Simulation summary

In substituting for Si in thortveitite (Sc2Si2O7) (C2/m) (1 in 8) was studied in r²SCAN+D3(BJ) (remark: doubtful: it includes the strain energy of another functional's geometry), where its substitution energy equals 7.3 eV. Experimentally, Ga2Te3 (sphalerite, F-43m) has a band gap of 1.35 eV (298 K). gallium sesquitelluride (I4₁md, No. 109) was studied in r²SCAN, where its calculated widest gap near the Fermi level equals 1.308 eV and its calculated gap between filled and empty levels equals 1.308 eV. Within GGA-PBEsol, RhPt₂ (001) (I4₁/amd, No. 141) (11.6 Å film) is found to have a surface energy of 2.6 J/m2. A P substitutional on O (site 6 of 8) in Ga₃AlSiO₈ (Cm, No. 8) (1 in 16) was studied in TPSS, where its net spin moment of the cell equals 1 μB and its largest spin moment on one atom equals 0.343 μB. When Zn3V2O8 (Cmce) is measured, the band gap is 2.96 eV (powder, UV-vis absorption edge with integrating sphere). α-trizinc divanadate was studied in PBE0, where its calculated widest gap near the Fermi level equals 5.286 eV and its calculated gap between filled and empty levels equals 5.286 eV. A slab model of the (110) surface of Ti₂WRh (about 9 Å thick, with Hf for the outermost Ti) was studied in r²SCAN, where its density of states within about 0.2 eV of the Fermi level equals 0.907 states/eV per atom. A Pt substitutional on Ge in α-quartz germanium(IV) oxide (1 in 9) was studied in r²SCAN, where its net spin moment of the cell equals 2 μB and its largest spin moment on one atom equals 0.789 μB. Within rev-vdW-DF2, a Bi substitutional on Ge (5-fold site) in La₃Pd₄Ge₄ (C2/m, No. 12) (1 in 12) is found to have a density of states within about 0.4 eV of the Fermi level of 0.650 states/eV per atom. Co2Ni3Pt5Cu6 (P1) was studied in HSE (remark: doubtful: it includes the strain energy of another functional's geometry), where its energy of formation equals -0.2 eV/atom. Within N12, a Zn substitutional on Cu in AgCu₂O₄ (C2/c, No. 15) (1 in 8) (remark: doubtful: it includes the strain energy of another functional's geometry) is found to have a substitution energy of -0.9 eV. Within GGA-PBEsol, CoNiPt₂ (P4/mmm, No. 123) is found to have a net moment of 0.9 μB/atom. Au₂SnBi (Pmmn, No. 59) was studied in r²SCAN, where its density of states within about 0.2 eV of the Fermi level equals 0.396 states/eV per atom.